[r²SCAN] GdKGeTe4 (#4): volume = 36.2 Å³/atom
[HSE06] Cs2LiMnH6 (P-3m1): calculated bandgap = 2.75 eV
[r²SCAN] La6In2ON (Fm-3m): ρ = 6.80 g/cc, energy relative to competing phases = -16 meV per atom, cohesive energy (E_coh) = 4.93 eV/atom, density of states at the Fermi level = 0.40 per eV per atom
[HSE06] orthorhombic SnF2: calculated smallest direct gap = 4.87 eV
[PBE] Ga2Li7 (#164): heat of formation = -0.20 eV/atom
[r²SCAN] TaO2I (#63): heat of formation = -2.35 eV/atom
[PBE] VLiBr3 (#167): ρ = 4.02 g/cc, energy relative to competing phases = 107 meV per atom, cohesive energy (E_coh) = 3.27 eV/atom
[r²SCAN] Ag6SrO8 (#200): heat of formation = -0.53 eV/atom
[r2SCAN+rVV10] brucite-type FeO2H2: ρ = 3.69 g/cc, energy relative to competing phases = 84 meV per atom, cohesive energy (E_coh) = 4.20 eV/atom; vs expt.: density 3.4 g/cm³ (hexagonal, 298 K), cohesive energy 1918.9 kJ/mol (298 K)
[HSE06] MgO4H2 (#2): calculated smallest direct gap = 4.74 eV
[PBE] Ti3Gd2Rb2O10 (#139): max. atomic moment = 6.85 μB, magnetization = 0.00 T, energy change from FM to the most stable non-FM ordering = -2 meV per magnetic atom
[r²SCAN] Ir3ThSi2 (#191): magnetic moment per atom = 0.00 μ_B/atom
[r²SCAN] MnH2 (#136): ρ = 4.25 g/cc, energy relative to competing phases = 44 meV per atom, cohesive energy (E_coh) = 2.63 eV/atom, density of states at the Fermi level = 0.36 per eV per atom
[r²SCAN] Gd2Pd2Sn (P4/mbm): magnetic moment per atom = 0.00 μ_B/atom
[r²SCAN] Zn2AuPd2Sr (#74): volume = 18.7 Å³/atom
[r²SCAN] MoB2O6 (P2): ρ = 3.13 g/cc, cohesive energy (E_coh) = 6.19 eV/atom
[r²SCAN] Na4SiO4 (#114): heat of formation = -2.23 eV/atom; vs expt.: Na4SiO4 (monoclinic): formation enthalpy -2106 kJ/mol (298 K)
[r2SCAN+rVV10] Rb2CaH4 (I4/mmm): magnetic moment per atom = 0.00 μ_B/atom
[PBE] ZnK2SiO4 (#7): heat of formation = -2.11 eV/atom
[r2SCAN+rVV10] MoO2Br2 (#42): magnetic moment per atom = 0.00 μ_B/atom
[r²SCAN] FeLuSi (#62): volume = 16.7 Å³/atom
[G0W0 with the Bethe-Salpeter equation (from r2SCAN)] RbGeCl3 (P21/m): calculated optical bandgap at the G0W0/BSE level = 4.99 eV, energy of the lowest-lying direct excitonic state at the G₀W₀+BSE level = 5.00 eV, calculated Eb of the optical-gap exciton = 1.13 eV; vs expt.: optical gap 3.9 eV (powder, UV-visible absorption edge)
[r2SCAN+U] Li4Mn3O8 (R-3m) (remark: the magnetic order is undecided): magnetic moment per atom = 0.60 μ_B/atom
[PBEsol+DMFT at 600 K] LaMnI (P-3m1), double counting: following, kelvin: 600: smaller of the magnetic-ion shares of the valence and conduction band edge states in DMFT, taken as 0 when no gap exists or a wide band sets it = 0.0 %
[r²SCAN] CaMnF6 (R-3): volume = 13.8 Å³/atom
[r²SCAN] SnCo2Mg (#225): ρ = 7.54 g/cc, energy relative to competing phases = 134 meV per atom, cohesive energy (E_coh) = 3.57 eV/atom, density of states at the Fermi level = 0.24 per eV per atom
[r²SCAN] HfTlCsF6 (#164): heat of formation = -3.43 eV/atom
[r2SCAN+rVV10] MnCd2MgTe4 (#62): volume = 33.6 Å³/atom
[r2SCAN0] LiSrAlF6 (F-43m): calculated bandgap = 11.53 eV; vs expt.: LiSrAlF6 (P-31c): optical gap 10.4 eV (optical absorption edge)
[r2SCAN+rVV10] Ti2HgN2Cl4 (#14): ρ = 4.20 g/cc, cohesive energy (E_coh) = 4.34 eV/atom
[r²SCAN] EuCaNH (#160): ρ = 5.14 g/cc, energy relative to competing phases = 12 meV per atom, cohesive energy (E_coh) = 3.78 eV/atom
[r2SCAN+rVV10] ferroelectric KH2PO4: volume = 11.8 Å³/atom; vs expt.: volume 11.85 Å³/atom (diffraction)